Benchmark for C6H14N4O8S2 (Cc)

Volume
- calculated, r2SCAN+rVV10: 8.46 Å³/atom
- measured: 8.63 Å³/atom (150 K, diffraction)